DFT results

When Pt$_{2}$BeGa (Fm-3m, #225) is calculated with DFT (PBE), the volume per atom is 14 A^3/atom.

We ran DFT-LDA on SnGe$_{4}$Te$_{5}$ (Cm, #8) (-1.2% uniaxial strain along [100]) and found that its volume per atom is 27 A^3/atom.

We ran DFT (PBE) on Na$_{8}$VP$_{4}$ (Fd-3m, #227) and found that its volume per atom is 23 A^3/atom.

We ran revPBE+D3(BJ) on Al$_{2}$SeS (P-6m2, #187) and found that its volume per atom is 22 A^3/atom.

Experiment gives HfZn2 (Fd-3m) a volume of 16.34 Å³/atom (diffraction). When cubic Laves phase HfZn$_{2}$ is calculated with DFT (r2SCAN), the volume per atom is 16 A^3/atom.

We ran SevenNet-0 (machine-learned potential) on HgZnS$_{2}$ (P3m1, #156) and found that its volume per atom is 24 A^3/atom.

We ran DFT (PBEsol) on Sr$_{3}$Nb$_{2}$S$_{7}$ (C2/m, #12) (at 2 GPa) and found that its volume per atom is 22 A^3/atom.

When TiMoC$_{2}$ (R-3m, #166) (-1.2% uniaxial strain along [0001]) is calculated with DFT (r2SCAN), the volume per atom is 10 A^3/atom.

When In$_{2}$GaAs$_{3}$ (I-4m2, #119) is calculated with SCAN, the volume per atom is 26 A^3/atom.

When Mg$_{2}$HfSiO$_{6}$ (R3, #146) is calculated with DFT (PBE), the volume per atom is 10 A^3/atom.

When SnTe (Fm-3m) is measured, the volume is 31.11 Å³/atom (diffraction). We ran optB88-vdW on tin(II) telluride (SnTe) (P6$_{3}$/mmc, #194) and found that its volume per atom is 35 A^3/atom.

As measured, Zn3P2 (P42/nmc) at ambient pressure has a volume of 18.59 Å³/atom (diffraction). We ran DFT (PBEsol) on zinc phosphide (Zn$_{3}$P$_{2}$) (Pn-3m, #224) (at 4 GPa) and found that its volume per atom is 17 A^3/atom.